crystal	symmetry	system	measured	method	result
hexagonal Ti$_{4}$InSnC$_{2}$	P$\bar{6}$m2	-	-	r2SCAN	lattice constant a 3.150 Å; lattice constant c 13.91 Å
tetragonal ScAl$_{2}$Si	I$\bar{4}$m2	Pb-on-Si substitution, 11.1% Pb substitution	-	r2SCAN	lattice constant a 3.914 Å; lattice constant c 8.778 Å; mean distance from the doped site to its 12 nearest neighbours 2.988 Å; change in volume per atom 2.653 %
Sr2Bi2O5	Pnma	-	a = 14.293, b = 6.172, c = 7.651 Å (XRD, on the paper's own axes)	HSE06	lattice constant a 14.55 Å; lattice constant b 6.168 Å; lattice constant c 7.682 Å
rhombohedral CaNi$_{4}$O$_{8}$	R$\bar{3}$m	Au-on-Ni substitution (site 1 of 2), site fraction 1/8	-	PBEsol	lattice constant a 5.758 Å; lattice constant c 16.39 Å; mean distance from the doped site to its 6 nearest neighbours 1.995 Å; change in volume per atom 3.156 %
pseudobrookite-type MgTi$_{2}$O$_{5}$	-	Te-on-Mg substitution, site fraction 1/6	-	r2SCAN	lattice constant a 3.751 Å; lattice constant b 9.816 Å; lattice constant c 10.11 Å; mean distance from the doped site to its 6 nearest neighbours 2.163 Å; change in volume per atom 2.536 %
rhombohedral InAl$_{7}$P$_{2}$As$_{6}$	R3m	-	-	r2SCAN	lattice constant a 4.016 Å; lattice constant c 78.78 Å
monoclinic InAl$_{7}$P$_{8}$	Cm	-	-	r2SCAN	lattice constant a 6.764 Å; lattice constant b 3.905 Å; lattice constant c 25.64 Å
orthorhombic Sr$_{3}$Hf$_{2}$O$_{7}$	Ccce	S-on-O substitution (site 2 of 3), site fraction 1/14	-	r2SCAN	lattice constant a 5.755 Å; lattice constant b 22.00 Å; lattice constant c 5.751 Å; mean distance from the doped site to its nearest neighbour 2.570 Å; change in volume per atom 4.233 %